First-principles data

At the HSE level, Sr2CdB2O6 (C2/m) shows a highest zone-centre vibration of the computed cell of 1290 cm⁻¹.
According to r2SCAN+D3(BJ), ordered AlSe0.5S0.5 (P2/m) has a mean electron effective mass of 0.44 electron masses.
At the HSE level, Sn6SiO8 (F-43m) ([110]–[001] shear strain: +3.38%) shows a computed smallest direct gap of 2.702 eV.
When unstrained AgInTe2 (I-42d) is measured, the band gap is 1.03 eV. At the r²SCAN level, silver indium telluride (R-3m) (at the lattice parameters of AgBiTe2) shows a computed band gap of 0.0 eV.
According to r²SCAN, ordered TiSi0.5Ge1.5 (Amm2) (at the lattice parameters of Mo2SiGe3) has a resistivity at 300 K of 26 μΩ cm.
According to GGA-PBEsol, BaCdOSe (P63mc) ((0001)-plane biaxial strain: +1.5%, cell clamped out of plane) has an energy relative to the unstrained cell of 4.313 meV/atom and a mean in-plane stress, positive in tension of 1.917 GPa.
According to LDA, PbSi4O9 (C2) has a computed smallest direct gap of 3.384 eV.
According to HISS, AuNiAgIn (F222) has a computed band gap of 0.0 eV.
At the BLYP level, Ir2Ag5 (C2/m) shows a volume of 18 Å³ per atom.
According to GGA-PBEsol, Hf2C (P-31m) (on the lattice of Ta2C) (remark: without LO-TO splitting) has a highest zone-center phonon frequency of 702 cm⁻¹.
At the r²SCAN level, CdN6 (C2) shows a volume of 14 Å³ per atom.
At the LDA level, copper(I) tetrabromoaluminate (I-4) (remark: doubtful) shows a hole mass (harmonic mean over directions) of 2.403 m_e.
At the MEAM (force field) level, VNi5 (C2/m) shows a bulk modulus of 193 GPa.
At the r²SCAN level, Al3Ga3P4As2 (P3m1) shows a computed smallest direct gap of 1.799 eV.
According to r2SCAN+rVV10, Ni2InF8 (C2/m) (remark: not the ground state) has a net magnetic moment of 0.5 μB per atom.
According to r²SCAN, In3Al2P2As3 (R3m) has a hole mass (harmonic mean over directions) of 0.192 m_e.